Simulation summary

MoIr2 [Cmcm]
functional: r²SCAN
atomic volume: 14.5 Å3/atom

monoclinic Zr₃₂N₄₃ [Cm]
functional: r²SCAN
mass per unit volume: 5.84 g/cm^3
formation energy with respect to competing phases: 36 meV per atom
cohesive energy of the solid: 6.94 eV atom⁻¹
total DOS at the Fermi energy: 0.05 per eV per atom

monoclinic Hg₂ScIn₃Sn₂S₁₂ [C2/m], silver interstitial
functional: r2SCAN+rVV10
relaxation volume Ω_rel of an interstitial silver atom: 11.6 Å^3
change in total magnetic moment of the cell on adding one Ag atom: 0.00 Bohr magnetons

trigonal TaAsS₂ [P3̄m1]
functional: r²SCAN
G-modulus: 23 GPa
tensile modulus: 56 GPa

Y6PtTe5 [P-3m1]
functional: r2SCAN+D4
enthalpy of formation: -1.51 eV atom⁻¹

rhombohedral HgCdTeSe [R3m]
functional: r2SCAN+rVV10
enthalpy of formation: -0.40 eV atom⁻¹

Sr2CaZnGaAsO4 [P4/nmm]
functional: HSE06
calculated Eg (direct): 1.27 eV
calculated fundamental gap including spin–orbit effects: 1.17 eV

monoclinic K₄Be₃O₅ [C2/c]
functional: r²SCAN
enthalpy of formation: -2.20 eV atom⁻¹

NiAs-type CuSn
functional: r²SCAN
mass per unit volume: 8.14 g/cm^3
formation energy with respect to competing phases: 11 meV per atom
cohesive energy of the solid: 3.57 eV atom⁻¹
total DOS at the Fermi energy: 0.31 per eV per atom

tetragonal Sr₁₉O₁₈(O₂)₂ [P4/mmm]
functional: r²SCAN
G-modulus: 49 GPa
tensile modulus: 125 GPa

Y2BiO2 [I4/mmm], (105) surface
functional: r²SCAN
WF: 3.70 eV

hexagonal CaAl₂As₂ [P6₃/mmc]
functional: r²SCAN
high-frequency dielectric constant ε∞ (r2SCAN): 9.68

rhombohedral FeAlCr₂O₆ [R3]
functional: HSE06
enthalpy of formation: -2.38 eV atom⁻¹

monoclinic Be₃GePN₅ [C2]
functional: r²SCAN
atomic volume: 8.3 Å3/atom

tetragonal LaSbSe [P4/nmm]
functional: r2SCAN+rVV10
enthalpy of formation: -1.78 eV atom⁻¹

trigonal tetraindium triselenide [P3̄m1]
functional: r2SCAN+D4
atomic volume: 31.3 Å3/atom

hexagonal silicon dioxide [P6̄2c]
functional: HSE06
calculated Eg (direct): 7.31 eV
experiment: SiO2 (P42/mnm): optical gap = 8.75 eV (single crystal, 290 K, optical absorption threshold)

tetragonal Sr₂NbO₄ [I4/mmm], (102) surface plane
functional: r2SCAN+rVV10
surface energy σ: 1.13 J m⁻²

monoclinic Zr₄W₃Re₅ [Pm], (101̄) surface plane
functional: r²SCAN
surface energy σ: 2.91 J m⁻²

cubic MgCd₃Se₄ [P4̄3m], hydrogen interstitial
functional: the study of a defect (r2SCAN+rVV10, against HSE06's band edges)
defect formation energy at mid-gap under the most favorable growth conditions: 1.58 eV

monoclinic NbV₅C₃ [C2/m]
functional: r²SCAN
atomic volume: 11.6 Å3/atom

trigonal Ba₉Sb₂Te₆ [P3̄1m]
functional: r2SCAN+rVV10
calculated energy gap: 0.82 eV

monoclinic PrCuS₂ [P2₁/c]
functional: r²SCAN
B0: 78 GPa

orthorhombic Mg₃₈GeO₄₀ [Cmmm]
functional: HSE06
atomic volume: 9.4 Å3/atom

monoclinic V₂F₉ [P2₁/c]
functional: HSE06
calculated energy gap: 4.03 eV

SrCe6O12 [R-3]
functional: r²SCAN
enthalpy of formation: -3.64 eV atom⁻¹

LuTiO₃ perovskite
functional: r²SCAN
calculated energy gap: 0.17 eV

tetragonal InAl₄N₅ [I4̄]
functional: r²SCAN
G-modulus: 113 GPa
tensile modulus: 283 GPa

Ca5Pt2 [C2/c]
functional: r²SCAN
G-modulus: 18 GPa
tensile modulus: 48 GPa

triclinic Ba₂₄AuIn₁₆P₃₁ [P1]
functional: r²SCAN
mass per unit volume: 4.76 g/cm^3
formation energy with respect to competing phases: 19 meV per atom
cohesive energy of the solid: 3.72 eV atom⁻¹

monoclinic Na₃Mg₄Au₃Sb₂O₁₂ [C2/m]
functional: r²SCAN
G-modulus: 57 GPa
tensile modulus: 148 GPa

monoclinic NiCo₄Te₁₀ [C2/m]
functional: r²SCAN
G-modulus: 30 GPa
tensile modulus: 79 GPa